Computed values

MnO, (110) slab, roughly 9 Å in thickness, outermost Mn sites occupied by Co / GGA-PBEsol / density of states within about 0.2 eV of the Fermi level 0.692 states/eV per atom / spin polarisation near the Fermi level 9.16 % / largest spin moment on one atom 4.215 μB
Ni2SeS in P-6m2, (11-20) surface, 7.1 Å film / GGA-PBE / density of states within about 0.2 eV of the Fermi level 1.044 states/eV per atom
Cu, (001) surface, 14.3 Å thick film / r²SCAN+rVV10 / density of states within about 0.2 eV of the Fermi level 0.271 states/eV per atom
In in I4/mmm, (100) surface, 6.7 Å thick film / rev-vdW-DF2 (remark: doubtful) / density of states within about 0.2 eV of the Fermi level 0.554 states/eV per atom
MoWGeSi3 in Amm2, (010) surface, 9.1 Å thick film / GGA-PBE (remark: doubtful) / density of states within about 0.2 eV of the Fermi level 0.497 states/eV per atom
TiLiO2 in I41/amd, (100) surface, 6.1 Å thick film / GGA-PBEsol / density of states within about 0.2 eV of the Fermi level 0.241 states/eV per atom
NbTaN2 in P-6m2, (11-20) surface, 4.4 Å thick film / DFT-LDA / density of states within about 0.2 eV of the Fermi level 0.834 states/eV per atom
AlCo3Fe2 in P4/mmm, (110) surface, 6.1 Å thick film / GGA-PBE (remark: doubtful) / density of states within about 0.2 eV of the Fermi level 0.742 states/eV per atom / spin polarisation near the Fermi level -49.91 %
CoI2 in P-3m1, 2D sheet, thickness of 2 layers / rev-vdW-DF2 / density of states within about 0.2 eV of the Fermi level 0.862 states/eV per atom / spin polarisation near the Fermi level 98.23 % / largest spin moment on one atom 0.900 μB
TbLaTe6 in Amm2 / PBE+D3(BJ) (remark: not the ground state) / density of states within about 0.2 eV of the Fermi level 0.643 states/eV per atom / spin polarisation near the Fermi level -59.96 % / largest spin moment on one atom 5.855 μB
CoCu2 in I4/mmm, (100) surface, 4.9 Å film / GGA-PBEsol / density of states within about 0.2 eV of the Fermi level 0.772 states/eV per atom / spin polarisation near the Fermi level -52.94 % / largest spin moment on one atom 1.764 μB
hcp Ti, (0001) surface, 11.5 Å thick film / WC / density of states within about 0.2 eV of the Fermi level 1.419 states/eV per atom
MoW2TaN4 in P3m1, (11-20) surface, 7.2 Å thick film / r2SCAN meta-GGA / density of states within about 0.2 eV of the Fermi level 0.550 states/eV per atom
FeNiB2 in Pmn21 / GGA-PBEsol (remark: doubtful) / density of states within about 0.2 eV of the Fermi level 0.378 states/eV per atom
rock-salt ZrN / GGA-PBE / density of states within about 0.2 eV of the Fermi level 0.336 states/eV per atom / mean Fermi velocity 10.11 10⁵ m/s
NiCoSi4 in C2/m, (100) surface, 18.6 Å thick film / optB88-vdW / density of states within about 0.2 eV of the Fermi level 0.209 states/eV per atom
PtNi in P-6m2 / vdW-DF-cx / density of states within about 0.2 eV of the Fermi level 1.732 states/eV per atom / spin polarisation near the Fermi level -74.53 % / largest spin moment on one atom 0.786 μB [measured: Ni0.5Pt0.5 (alloy, Fm-3m): ordered moment = 0.28 μB (for Ni, magnetic diffuse neutron scattering)]
Ag, (0001) film, about 14 Å thick / r2SCAN meta-GGA / density of states within about 0.2 eV of the Fermi level 0.290 states/eV per atom
Au3In in Pmmn, (001) surface, 10.2 Å film / GGA-PBE / density of states within about 0.2 eV of the Fermi level 0.354 states/eV per atom
rock-salt LuS in Fm-3m, (110) surface, 7.5 Å film / GGA-PBEsol (remark: doubtful) / density of states within about 0.2 eV of the Fermi level 0.476 states/eV per atom
SbGaSe2Te in R3m, 2D sheet, thickness of 2 layers / DFT-LDA (remark: doubtful) / density of states within about 0.2 eV of the Fermi level 0.168 states/eV per atom
pyrite-type NiS2 in Pa-3, (001) surface, 11.0 Å thick film / GGA-PBEsol / density of states within about 0.2 eV of the Fermi level 0.673 states/eV per atom
TiN, (001) surface, 4.2 Å thick film / GGA-PBEsol / density of states within about 0.2 eV of the Fermi level 0.541 states/eV per atom
D0a AlCu3 / r2SCAN meta-GGA / density of states within about 0.2 eV of the Fermi level 0.300 states/eV per atom
FeCo in Imma, (010) surface, 5.9 Å thick film / GGA-PBEsol / density of states within about 0.2 eV of the Fermi level 0.800 states/eV per atom / spin polarisation near the Fermi level -59.50 % / largest spin moment on one atom 2.733 μB
Ni2BaPAs in I4mm, (100) surface, 7.9 Å thick film / DFT-LDA / density of states within about 0.2 eV of the Fermi level 0.839 states/eV per atom
Bi3Sr in Pm-3m / r2SCAN meta-GGA (remark: doubtful) / density of states within about 0.2 eV of the Fermi level 0.481 states/eV per atom / mean Fermi velocity 9.514 10⁵ m/s
Bi2GaIn in P-4m2, (001) surface, 14.2 Å thick film / GGA-PBEsol (remark: doubtful: the k-mesh, or the interpolation on it, may be too coarse) / density of states within about 0.2 eV of the Fermi level 0.310 states/eV per atom
Pt2Mo-type Ni2V in Immm, (100) surface, 6.3 Å thick film / GGA-PBEsol / density of states within about 0.2 eV of the Fermi level 1.247 states/eV per atom
ZrTiSiGe in P21/m, (010) surface, 3.7 Å film / GGA-PBE / density of states within about 0.2 eV of the Fermi level 1.107 states/eV per atom
SnVS3Se in Cm, 2D sheet, 1L / DFT-LDA / density of states within about 0.2 eV of the Fermi level 0.473 states/eV per atom / spin polarisation near the Fermi level 44.40 % / largest spin moment on one atom 0.982 μB
L11 CoPt in R-3m / GGA-PBE / density of states within about 0.2 eV of the Fermi level 1.088 states/eV per atom / mean Fermi velocity 3.843 10⁵ m/s / spin polarisation near the Fermi level -65.84 % / largest spin moment on one atom 1.895 μB [measured: CoPt (CuAuI type, P4/mmm): ordered moment = 1.6 μB (for Co, ordered)]